Calculations on SrFI (P4/nmm) with DFT-PBEsol yield a volumetric mass density of 4.937 g/cm^3, an avg. NN distance rNN of 2.785 Å, a cell parameter a of 4.203 Å, a unit-cell parameter c of 8.892 Å and an avg. NN distance at the Sr site (4 neighbors) of 2.487 Å. When it is measured, a = 4.253 Å.
With DFT-PBEsol, we obtain for NiCuSn2 (P-3m1) a volumetric mass density of 8.566 g/cm^3, an avg. NN distance rNN of 2.557 Å, a cell parameter a of 3.996 Å, a unit-cell parameter c of 5.041 Å and an avg. NN distance at the Ni site (8 neighbors) of 2.575 Å.
With DFT-r2SCAN, we obtain for C2NbSi (No. 115) a volumetric mass density of 4.909 g/cm^3, an avg. NN distance rNN of 1.968 Å, a cell parameter a of 3.229 Å, a unit-cell parameter c of 9.409 Å and an avg. NN distance at the Nb site (4 neighbors) of 2.076 Å.
Calculations on BV2 (P-3m1) with DFT-PBEsol yield a volumetric mass density of 5.628 g/cm^3, an avg. NN distance rNN of 2.086 Å, a cell parameter a of 2.909 Å, a unit-cell parameter c of 4.537 Å and an avg. NN distance at the B site (6 neighbors) of 2.086 Å.
With DFT-PBEsol, we obtain for germanium (under biaxial strain of -1.5% in the (001) plane) a volumetric mass density of 5.390 g/cm^3, an avg. NN distance rNN of 2.441 Å, a minimum distance from Ge to its nearest neighbors of 2.441 Å, a longest Ge bond length in the first coordination shell of 2.441 Å and a relative change in the (001) interplanar spacing of 1.130 %. As measured, unstrained Ge (fcc, Fd-3m) has a density of 5.32 g/cm³ (293 K).
Calculations on NaCl-type calcium telluride (under biaxial strain of +1% in the (001) plane) with DFT-PBEsol yield a volumetric mass density of 4.396 g/cm^3, an avg. NN distance rNN of 3.137 Å, a minimum distance from Te to its nearest neighbors of 3.137 Å, a longest Te bond length in the first coordination shell of 3.177 Å and a relative change in the (001) interplanar spacing of -0.280 %. Experiment gives unstrained CaTe (B1, Fm-3m) a density of 4.33 g/cm³.
Calculations on BGaSb2 (No. 115) with DFT-PBEsol yield a volumetric mass density of 5.887 g/cm^3, an avg. NN distance rNN of 2.405 Å, a cell parameter a of 3.974 Å, a unit-cell parameter c of 5.787 Å and an avg. NN distance at the Sb site (4 neighbors) of 2.463 Å.
Calculations on the calcium gold antimonide CaAuSb (No. 194) with DFT-PBEsol yield a volumetric mass density of 8.012 g/cm^3, an avg. NN distance rNN of 2.895 Å, a cell parameter a of 4.628 Å, a unit-cell parameter c of 8.019 Å and an avg. NN distance at the Ca site (12 neighbors) of 3.340 Å. In experiments on it, a = 4.606, c = 7.789 Å (diffraction).
With DFT-PBEsol, we obtain for AlB2-type YB2 (P6/mmm) a volumetric mass density of 5.173 g/cm^3, an avg. NN distance rNN of 2.156 Å, a cell parameter a of 3.273 Å, a unit-cell parameter c of 3.823 Å and an avg. NN distance at the Y site (12 neighbors) of 2.688 Å. As measured, it has a density of 5.05 g/cm³ (AlB2 type, calculated from lattice parameters) and a = 3.304, c = 3.843 Å (polycrystal, X-ray diffraction).
With DFT-PBEsol, we obtain for Al2As3B (No. 119) a volumetric mass density of 4.077 g/cm^3, an avg. NN distance rNN of 2.301 Å, a cell parameter a of 3.763 Å and an avg. NN distance at the Al site (4 neighbors) of 2.418 Å.
With DFT-PBEsol, we obtain for nickel diselenide (No. 205) a volumetric mass density of 7.253 g/cm^3, an avg. NN distance rNN of 2.416 Å, a cell parameter a of 5.832 Å and an avg. NN distance at the Se site (4 neighbors) of 2.450 Å. Measurements on it find a density of 6.72 g/cm³ (pyrite, powder, 298 K, pycnometry) and a = 5.991 Å (penroseite).
With DFT-PBEsol, we obtain for the zirconium hafnium carbide Zr2HfC (No. 194) a volumetric mass density of 8.651 g/cm^3, an avg. NN distance rNN of 2.517 Å, a cell parameter a of 3.246 Å, a unit-cell parameter c of 15.69 Å and an avg. NN distance at the Hf site (6 neighbors) of 3.221 Å.
Calculations on zinc telluride with DFT-PBEsol yield a volumetric mass density of 5.741 g/cm^3, an avg. NN distance rNN of 2.627 Å, a cell parameter a of 6.067 Å and a shortest distance between zinc and a neighbouring atom of 2.627 Å. Experimentally, it has a density of 5.636 g/cm³ (300 K) and a = 6.09 Å (zincblende, 300 K).
Calculations on aluminum thiophosphate (No. 82) with DFT-PBEsol yield a volumetric mass density of 2.343 g/cm^3, an avg. NN distance rNN of 2.097 Å, a cell parameter a of 5.536 Å, a unit-cell parameter c of 8.614 Å and an average distance from the S site to the atoms in its nearest-neighbour shell of 2.060 Å.
Calculations on WIrGe2 (Fm-3m) with DFT-PBEsol yield a volumetric mass density of 14.98 g/cm^3, an avg. NN distance rNN of 2.657 Å, a cell parameter a of 6.137 Å and an avg. NN distance at the Ir site (8 neighbors) of 2.657 Å.
With DFT-PBEsol, we obtain for the scandium gallium nitride Sc2GaN3 (No. 164) a volumetric mass density of 5.267 g/cm^3, an avg. NN distance rNN of 2.185 Å, a cell parameter a of 3.128 Å, a unit-cell parameter c of 7.503 Å and an avg. NN distance at the Ga site (6 neighbors) of 2.157 Å.